{"formula": "tetragonal KBH4", "xc": "r2SCAN+rVV10", "unit-cell parameter a [Å]": 4.633, "unit cell dimension c [Å]": 6.495, "expt.": "a = 4.684, c = 6.571 Å (low-temperature tetragonal, below 197 K)"}
{"formula": "olivine-type BeAl2O4", "xc": "HSE06", "calculated band gap [eV]": 8.38, "expt.": "band gap = 9.0 eV (single crystal, 300 K, estimate from VUV reflection and luminescence excitation spectra)"}
{"formula": "NaI", "sg": "Fm-3m", "xc": "vdW-DF-cx", "calculated band gap [eV]": 3.73, "expt.": "band gap = 5.9 eV (at an uncertain temperature)"}
{"formula": "KF", "sg": "Fm-3m", "case": "on the r2SCAN structure", "xc": "G0W0 from r2SCAN", "calculated band gap [eV]": 10.66, "expt.": "band gap = 10.7 eV (rocksalt)"}
{"formula": "PbCrO4", "sg": "P21/c", "case": "r2SCAN-optimized structure", "xc": "DD-RSH-CAM with spin-orbit coupling", "calculated band gap [eV]": 3.68, "expt.": "band gap = 2.3 eV (monazite, monoclinic P21/n, optical absorption)"}
{"formula": "Ba2HgS5", "sg": "Pnma", "xc": "r2SCAN", "unit-cell parameter a [Å]": 12.241, "unit-cell parameter b [Å]": 8.725, "unit cell dimension c [Å]": 8.423, "expt.": "a = 12.19, b = 8.677, c = 8.371 Å (293 K, diffraction, on the paper's own axes)"}
{"formula": "In4Se3", "sg": "Pnnm", "xc": "SCAN", "enthalpy of formation [eV atom⁻¹]": -0.53}
{"formula": "AlN", "sg": "F-43m", "xc": "MS2", "calculated smallest direct gap [eV]": 4.61, "expt.": "AlN (F-43m): smallest direct gap = 5.93 eV (film, spectroscopic ellipsometry)"}
{"formula": "Ba2YCu3O7", "sg": "Pmmm", "xc": "r2SCAN+D3, Reuss's bound, as under hydrostatic pressure", "bulk elastic modulus [GPa]": 127, "expt.": "bulk modulus = 72.5 GPa (200 K, bulk YBCO with microcracks)"}
{"formula": "K4Nb2S11", "sg": "Pca21", "xc": "revPBE", "atomic volume [Å³/atom]": 30.3, "expt.": "volume = 25.87 Å³/atom (293 K, diffraction)"}
{"formula": "B20 CoSi", "sg": "P213", "xc": "HSE06+D3", "spin moment at the Co site [Bohr magnetons]": 1.15}
{"formula": "rock-salt InTe", "xc": "vdW-DF2", "atomic volume [Å³/atom]": 35.6, "expt.": "volume = 29.22 Å³/atom (diffraction)"}
{"formula": "cubic KZnF3", "xc": "rVV10", "bulk elastic modulus [GPa]": 78, "expt.": "bulk modulus = 77.6 GPa (from measured elastic constants)"}
{"formula": "euclase (BeAlSiO4(OH))", "xc": "r2SCAN+rVV10", "elastic constant C33 [GPa]": 329, "elastic constant C44 [GPa]": 110, "elastic constant C66 [GPa]": 82.6}
{"formula": "LaSbS2Br2", "sg": "P21/c", "xc": "PBE", "unit-cell parameter a [Å]": 8.775, "unit-cell parameter b [Å]": 9.388, "unit cell dimension c [Å]": 18.347, "β [degrees]": 103.49}
{"formula": "Heusler Co2FeGe", "xc": "r2SCAN+D4", "spin moment at the Co site [Bohr magnetons]": 1.54, "spin moment at the Fe site [Bohr magnetons]": 3.11, "expt.": "ordered moment = 2.56 μB (for Fe, 5 K, powder neutron diffraction)"}
{"formula": "L21 Ni2TiGa", "xc": "LDA", "net magnetic moment μ [μB/atom]": 0.00}
{"formula": "RhSn2", "sg": "I4/mcm", "xc": "r2SCAN+rVV10", "atomic volume [Å³/atom]": 19.5, "expt.": "volume = 19.25 Å³/atom (diffraction)"}
{"formula": "perovskite BaZrS3", "sg": "Pnma", "xc": "revPBE+D3", "enthalpy of formation [eV atom⁻¹]": -1.95}
{"formula": "Hf2SnC MAX phase", "xc": "PBEsol", "enthalpy of formation [eV atom⁻¹]": -0.84}
{"formula": "cotunnite-type ThS2", "xc": "vdW-DF3-opt2", "calculated smallest direct gap [eV]": 0.86}
{"formula": "cotunnite-type PbBr2", "sg": "Pnma", "xc": "r2SCANh", "calculated smallest direct gap [eV]": 4.25, "expt.": "band gap = 4.1 eV (8 K, two-photon excitation spectroscopy)"}
{"formula": "zinc-blende CuCl", "sg": "F-43m", "xc": "r2SCAN+D4", "TO phonon frequency at Γ [cm-1]": 164, "expt.": "zone-centre TO phonon = 155 cm⁻¹ (zincblende, infrared lattice spectra)"}
{"formula": "rock-salt AgBr", "xc": "B3LYP", "Debye temperature (Θ_D) [K]": 133, "expt.": "Debye temperature = 150 K"}
{"formula": "Mn5Si3-type Ti5Si3", "xc": "HSE06+D3", "unit-cell parameter a [Å]": 7.294, "unit cell dimension c [Å]": 4.989, "expt.": "a = 7.465 Å (hexagonal)"}
{"formula": "δ-MoN", "sg": "P63mc", "xc": "r2SCAN+rVV10", "calculated band gap [eV]": 0.00, "expt.": "band gap = 0 eV (a metal, no gap)"}
{"formula": "Bi2Fe4O9", "sg": "Pbam", "case": "geometry optimized at the r²SCAN+U level", "xc": "HSE06", "calculated smallest direct gap [eV]": 3.59, "expt.": "Bi2Fe4O9 (Pbam): smallest direct gap = 2.8 eV (film, optical)"}
{"formula": "1T-ZrSe2", "xc": "SCAN", "atomic volume [Å³/atom]": 26.6}
{"formula": "ZnTe", "xc": "PBE0", "ε_inf": 7.27, "expt.": "electronic permittivity = 7.3 (optical dielectric constant)"}
{"formula": "A15 Cr3Ir", "xc": "MS2", "unit-cell parameter a [Å]": 4.666, "expt.": "a = 4.685 Å (experimental value quoted from ICSD 102780)"}
{"formula": "Hg3Se2Br2", "sg": "C2/m", "case": "based on the r²SCAN-rVV10 crystal structure", "xc": "r2SCAN0", "calculated smallest direct gap [eV]": 3.37, "expt.": "band gap = 2.22 eV (direct)"}
{"formula": "rock-salt NaBr", "xc": "revPBE+D3", "TO phonon frequency at Γ [cm-1]": 151, "expt.": "zone-centre TO phonon = 134 cm⁻¹ (infrared reflectivity oscillator fit)"}